Calculated properties

When α-GaLiO₂ is calculated with DFT-LDA, the heat of formation is -2.28 eV per atom.
We ran optB88-vdW on ZrNbGe₂O₈ in P4̄m2 (remark: doubtful: it includes the strain energy of another functional's geometry) and found that its heat of formation is -2.45 eV per atom.
When Ta₂NiP₃F₃ in Cm is calculated with DFT (r2SCAN) (remark: doubtful: it includes the strain energy of another functional's geometry), the heat of formation is -1.25 eV per atom.
We ran DFT (PBE) on Zr₂GeSiTe₈ in Pmmm and found that its heat of formation is -0.23 eV per atom.
We ran DFT (PBE) on Sr4Bi2O in I4/mmm and found that its heat of formation is -1.49 eV per atom.
We ran revTPSS on AlBN₂ in Pmma (remark: doubtful: it includes the strain energy of another functional's geometry) and found that its heat of formation is -0.75 eV per atom.
We ran DFT (PBEsol) on BiAlSn₂O₆ in Fm3̄m and found that its heat of formation is -1.40 eV per atom.
We ran PET-OMat-S (machine-learned potential) on InPbLi₂ in Fm3̄m and found that its heat of formation is -0.27 eV per atom.
Measurements on ZrTiO4 (orthorhombic alpha-PbO2 type, disordered, Pbcn) find a formation enthalpy of -2015 kJ/mol (powder, 298 K, oxide-melt solution calorimetry with tabulated oxide enthalpies). We ran DFT (PBE) on ZrTiO₄ in R3̄m (remark: doubtful: it includes the strain energy of another functional's geometry) and found that its heat of formation is -3.03 eV per atom.
When Ga₃Ag₂ in P3̄m1 is calculated with MACE-MPA-0 (machine-learned potential), the heat of formation is 0.04 eV per atom.
As measured, TiTe2 (P-3m1) has a formation enthalpy of -50.9 kcal/mol, or -0.736 eV/atom. When 1T-TiTe₂ in P3̄m1 is calculated with PBE+D3(BJ), the heat of formation is -0.70 eV per atom.
We ran MACE-MPA-0 (machine-learned potential) on AuGdSb₂ in P4/nmm and found that its heat of formation is -0.68 eV per atom.
We ran DFT (PBE) on Ti₂PbSrO₆ in Amm2 (remark: doubtful: it includes the strain energy of another functional's geometry) and found that its heat of formation is -2.73 eV per atom.
When Ga₃Au in Pm3̄n is calculated with DFT (r2SCAN), the heat of formation is 0.08 eV per atom.
We ran DFT (PBE) on Nd2CoO4 in I4/mmm and found that its heat of formation is -2.52 eV per atom.
We ran MACE-MPA-0 (machine-learned potential) on Ga₅Al₃N₈ in Pmm2 (remark: doubtful: it includes the strain energy of another functional's geometry) and found that its heat of formation is -0.46 eV per atom.
When AlGaP₂ in Pmc2₁ is calculated with PET-OMAD-S (machine-learned potential), the heat of formation is -0.48 eV per atom.
We ran DFT (PBEsol) on Mo₂NbTa in C2/m and found that its heat of formation is -0.09 eV per atom.
We ran revTPSS on TaSbO5 in I4mm (remark: doubtful: it includes the strain energy of another functional's geometry) and found that its heat of formation is -1.84 eV per atom.
We ran DFT (PBE) on Pt5HgP in P4/mmm and found that its heat of formation is -0.20 eV per atom.
When MoN (phase not stated) is measured, the formation enthalpy is -17 kcal/mol. We ran DFT (PBE) on WC-type MoN and found that its heat of formation is -0.32 eV per atom.
When BiPSe₄ in Cmcm is calculated with DFT (PBE), the heat of formation is -0.05 eV per atom.
We ran DFT (PBEsol) on CrLaKO₄ in Cmcm (ordered Amm2 structure with 78% unlike-atom pairs) (remark: doubtful: it includes the strain energy of another functional's geometry) and found that its heat of formation is -2.47 eV per atom.
We ran MACE-MPA-0 (machine-learned potential) on Mo₂Ta in P3̄m1 and found that its heat of formation is -0.11 eV per atom.
When CuTiSn in P63mc is calculated with DFT (PBEsol) (remark: doubtful: it includes the strain energy of another functional's geometry), the heat of formation is -0.28 eV per atom.
When stannite-type SnMgCu₂Se₄ is calculated with PET-OMat-S (machine-learned potential), the heat of formation is -0.52 eV per atom.
We ran DFT (r2SCAN) on AlGaNP in Pmm2 and found that its heat of formation is -0.60 eV per atom.
We ran DFT (r2SCAN) on Ag₄Rh in I4/m (remark: doubtful: it includes the strain energy of another functional's geometry) and found that its heat of formation is 0.15 eV per atom.
When Ti₃CN₂ in Cmcm is calculated with rSCAN (remark: doubtful: it includes the strain energy of another functional's geometry), the heat of formation is -1.70 eV per atom.
When pyrite-type SiP₂ is calculated with PBE+D3, the heat of formation is -0.20 eV per atom.
We ran SCAN on K2TaNbO6 in Pmm2 (remark: doubtful: it includes the strain energy of another functional's geometry) and found that its heat of formation is -2.90 eV per atom.
We ran r2SCAN+rVV10 on TiZrSiGe in Pm (remark: doubtful: it includes the strain energy of another functional's geometry) and found that its heat of formation is -0.80 eV per atom.